DFT results

Task: estimate the r2SCAN meta-GGA result for the (103) surface of Er$_{2}$B$_{4}$C (space group Immm, No. 71).
Answer: surface energy 2.07 J/m2

Q: What does r2SCAN meta-GGA give for Ca$_{2}$Pt$_{3}$Ga (space group R-3m, No. 166)?
A: The density is 11.00 g/cm³, the energy above competing phases is -19 meV/atom, the cohesive energy is 5.06 eV/atom and the states at Fermi level is 0.38 per eV per atom.

Experimentally, TiO2 (P42/mnm) has a Young's modulus of 285.1 GPa (Hill average of measured elastic constants). Experimentally, TiO2 (phase not stated) has a shear modulus of 113 GPa (polycrystal, 298 K).
Q: What does r2SCAN+rVV10 give for ramsdellite TiO2 (space group Pnma)?
A: The shear modulus is 62 GPa and the Young's modulus is 152 GPa.

Task: estimate the r2SCAN meta-GGA result for ThPd$_{5}$Al$_{2}$ (space group I4/mmm, No. 139).
Answer: bulk modulus 154 GPa

Task: estimate the HSE06 with spin-orbit coupling where it matters, at 300 K result for Ho$_{3}$TaO$_{7}$ (space group C222$_{1}$, No. 20) (remark: without spin-orbit coupling).
Answer: density-of-states mass of the electrons in HSE06 1.56 mₑ

Q: What does HSE06 hybrid DFT give for La$_{4}$Al$_{6}$O$_{15}$ (space group C2/c, No. 15)?
A: The volume is 13.6 Å³/atom.

Q: What does r2SCAN meta-GGA give for ZnZrNb$_{2}$O$_{8}$ (space group P2, No. 3)?
A: The bulk modulus is 161 GPa.

Q: What does r2SCAN meta-GGA give for Zr$_{3}$AlC$_{2}$ MAX phase (space group P6$_{3}$/mmc, No. 194)?
A: The shear modulus is 113 GPa and the Young's modulus is 271 GPa.

Q: What does HSE06 hybrid DFT give for MgB$_{7}$ (space group Imma, No. 74)?
A: The computed least direct gap is 2.48 eV.

Measurements on Tl2HgSnTe4 (I-42m) find a volume of 31.54 Å³/atom (175 K, diffraction).
Task: estimate the HSE06 hybrid DFT result for Tl2HgSnTe4 (space group I-42m).
Answer: volume 33.9 Å³/atom

Task: estimate the r2SCAN+rVV10 result for TlAuBr4 (space group C2/c).
Answer: shear modulus 6 GPa and Young's modulus 16 GPa

Q: What does r2SCAN meta-GGA give for PuReB$_{2}$ (space group Pnma, No. 62)?
A: The volume is 12.7 Å³/atom.

Q: What does r2SCAN+rVV10 give for LiSr$_{8}$Mn$_{15}$Sb$_{16}$ (space group Cm, No. 8)?
A: The density is 5.20 g/cm³, the energy above competing phases is 5 meV/atom, the cohesive energy is 3.52 eV/atom and the states at Fermi level is 0.14 per eV per atom.

Task: estimate the r2SCAN meta-GGA result for a neutral O-site vacancy (v$_{O}$) in VMoO$_{2}$ (space group R-3m, No. 166) (O-rich conditions).
Answer: formation energy 2.43 eV

Q: What does r2SCAN meta-GGA give for the (021) surface of LaGe (space group Cmcm, No. 63) (remark: on (021), with the saddle 0.06 eV below the gas)?
A: The barrier to splitting gaseous NH3 in r2SCAN is 0.00 eV.

Task: estimate the r2SCAN meta-GGA result for Co in an interstitial position (Co$_{i}$) in InGaO$_{2}$ (space group R-3m, No. 166) (remark: may include the filling of a band).
Answer: binding energy of one added Co atom -2.22 eV

In experiments on BaCeO3 (Pnma), the volume is 16.92 Å³/atom (diffraction).
Task: estimate the r2SCAN meta-GGA result for orthorhombic perovskite BaCeO$_{3}$ (space group Pnma, No. 62).
Answer: volume 17.1 Å³/atom

Q: What does RPBE give for the (110) surface of Fe7Co (space group Im-3m)?
A: The adsorption energy of O by RPBE is -0.67 eV, the adsorption energy of C by RPBE is 1.26 eV and the adsorption energy of C less that of O by RPBE is 1.928 eV.

Q: What does r2SCAN+rVV10 give for the (42-1) surface of Ba$_{2}$Zr$_{3}$S$_{8}$ (space group C2/m, No. 12)?
A: The surface energy is 0.57 J/m2.

In the lab, InTe (Fm-3m) shows a volume of 29.22 Å³/atom (diffraction).
Q: What does HSEsol give for InTe (space group I4/mcm, No. 140)?
A: The volume is 31.2 Å³/atom.

Task: estimate the r2SCAN meta-GGA result for Zr$_{10}$Ir$_{3}$Pt$_{3}$ (space group P-62m, No. 189).
Answer: elongation of the equilibrium shape 1, flatness of the equilibrium shape 1.19, share of the equilibrium shape on its main form of face 24 %, mean surface energy of the equilibrium shape 1.827 J/m², formation energy of a 5 nm particle -0.583 eV per atom and sphericity of the equilibrium shape 0.97

Task: estimate the r2SCAN+U result for the (11-1) surface of Mn$_{16}$TiSi$_{15}$O$_{48}$ (space group P1, No. 1).
Answer: surface energy 0.85 J/m2

Q: What does the study of doping limits (r2SCAN+rVV10, against HSE06's band edges) give for Mg2CdZn2S5 (space group Cm)?
A: The p-type doping limit above the valence-band top is 0.14 eV, the n-type doping limit below the conduction-band bottom is 0.20 eV and the higher doping limit is 0.20 eV.

Q: What does r2SCAN+rVV10 give for Li$_{2}$Sn$_{2}$Se$_{3}$ (space group P2$_{1}$/c, No. 14)?
A: The formation energy is -0.80 eV/atom.

Task: estimate the r2SCAN meta-GGA result for Tc3Ni (space group Pm-3m).
Answer: surface energy of the lowest termination of the easiest face 2.42 J/m² and work function of the lowest termination of the easiest face 5.18 eV

Q: What does r2SCAN meta-GGA give for Ir$_{16}$Si$_{15}$P (space group Cm, No. 8)?
A: The formation energy is -0.72 eV/atom.

Task: estimate the RPBE result for the (131) surface of ZrGa2-type TiAl$_{2}$.
Answer: adsorption energy of H by RPBE -0.62 eV, adsorption energy of OH by RPBE -1.29 eV and adsorption energy of H less that of OH by RPBE 0.67 eV

Q: What does r2SCAN meta-GGA give for Ba$_{2}$Sn (space group Pnma, No. 62)?
A: The volume is 44.4 Å³/atom.

Task: estimate the r2SCAN meta-GGA result for SrMg$_{4}$Zn (space group Pmma, No. 51).
Answer: volume 25.5 Å³/atom

Task: estimate the r2SCAN meta-GGA result for the (110) surface of Hf$_{5}$CrSb$_{2}$ (space group I4/mcm, No. 140).
Answer: work function 3.99 eV

Q: What does r2SCAN meta-GGA give for the (-111) surface of Nb48InSi15 (space group P1)?
A: The surface energy is 2.39 J/m2.

Task: estimate the r2SCAN meta-GGA result for Ga$_{2}$GeTe (space group I-42d, No. 122).
Answer: volume 26.5 Å³/atom